Simulation summary

DFT-LDA run on Sr2SeI2 (space group P-3m1, no. 164), at the lattice parameters of Sr2TeI2 finished: calculated band gap E_g = 2.82 eV
DFT (PBEsol) run on TiNbSb (space group I4mm, no. 107) finished: calculated band gap E_g = 0.00 eV
DFT (r2SCAN) run on In2Ga2AlSb5 (space group C2221), -0.5% biaxial strain in the (001) plane finished: calculated band gap E_g = 0.47 eV
PBEsol+SOC run on UCo3 (space group R-3m), +4.5% biaxial strain in the (0001) plane, other dimensions held (remark: doubtful) finished: calculated band gap E_g = 0.00 eV
DD-RSH-CAM run on C4H8Cl2N8Zn (space group P21/c), at 3 GPa finished: calculated band gap E_g = 7.59 eV
rMS-RPBEl run on Sn4C2TeSe (space group P-6m2, no. 187), at 3 gigapascals finished: calculated band gap E_g = 0.00 eV
HSEsol run on ordered PbS0.5Se0.5, 2D sheet, strained -0.8% along both in-plane axes finished: calculated band gap E_g = 1.77 eV
OFR2 run on Sr3MoSe6 (space group C2/m, no. 12) (remark: doubtful: a missing or small moment may come from starting with too little spin, or none) finished: calculated band gap E_g = 0.00 eV
PBEsol+DMFT run on half-Heusler ErNiSb (space group F-43m) (remark: 4f levels left out) finished: calculated band gap E_g = 0.25 eV
GW (G0W0@r2SCAN) run on Bi2WO6 (space group C2/m, no. 12), uniaxial strain ε = -1.5% along [010] finished: calculated band gap E_g = 3.14 eV
optB88-vdW run on WZ InAs finished: calculated band gap E_g = 0.00 eV; vs measured: InAs (wurtzite, P63mc): band gap 0.48 eV (nanostructure, 10 K, polarized photocurrent spectroscopy)
DFT (PBEsol) run on HgIn4P4Se (space group R3m), on the lattice of HgIn4P4S finished: calculated band gap E_g = 0.33 eV
DFT (r2SCAN) run on Ga5Au2SnSb (space group Imm2, no. 44) finished: calculated band gap E_g = 0.00 eV
WC run on YNbNi2Sn2 (space group R3m) finished: calculated band gap E_g = 0.40 eV
GW (G0W0@r2SCAN) run on C4H3F2N (space group Pbca, no. 61), at 3 gigapascals finished: calculated band gap E_g = 5.80 eV
MS2 run on BaPtTeS6 (space group P312, no. 149) finished: calculated band gap E_g = 0.89 eV